Computed values

We ran r²SCAN on NaVCl3 in Cmcm and found that its formation energy per atom is -1.76 eV per atom.
When Lu4Fe3O12 in C2/m is calculated with r²SCAN, the formation energy per atom is -2.72 eV per atom.
We ran r2SCAN+rVV10 on Mn4SiTe2 in P4/nmm and found that its formation energy per atom is -0.37 eV per atom.
We ran r2SCAN+U on Be2MnO3 in Cc and found that its formation energy per atom is -2.58 eV per atom.
We ran r2SCAN+rVV10 on CsMnFeSe3 in Ama2 and found that its formation energy per atom is -0.91 eV per atom.
We ran r2SCAN+U+rVV10 on TlMnO2 in P-1 and found that its formation energy per atom is -1.51 eV per atom.
We ran r2SCAN+D3 on zircon-type LuPO4 in I41/amd and found that its formation energy per atom is -3.30 eV per atom. When it is measured, the formation enthalpy is -1956 kJ/mol (powder, 298.15 K, oxide-melt solution calorimetry).
We ran r²SCAN on Nb6Co4Al3 in C2/m and found that its formation energy per atom is -0.29 eV per atom.
When Ca3Co3Fe2O12 in I4_1/acd is calculated with r2SCAN+U, the formation energy per atom is -1.85 eV per atom.
When AgAuHgP2 in Cmcm is calculated with r2SCAN+rVV10, the formation energy per atom is -0.09 eV per atom.
We ran r2SCAN+rVV10 on Co3ZrTa2Te4 in P3m1 and found that its formation energy per atom is -0.46 eV per atom.
We ran r²SCAN on NaAgTe in P6_3/mmc and found that its formation energy per atom is -0.63 eV per atom.
We ran r2SCAN+rVV10 on Cs2YInCl6 in Fm-3m and found that its formation energy per atom is -2.24 eV per atom.
We ran r2SCAN+rVV10 on cubic vacancy-ordered double perovskite Rb2TeI6 and found that its formation energy per atom is -0.88 eV per atom.
When NaWF7 in R3m is calculated with PBE, the formation energy per atom is -2.73 eV per atom.
We ran r2SCAN+U on MnGaAlO4 in Imma and found that its formation energy per atom is -2.51 eV per atom.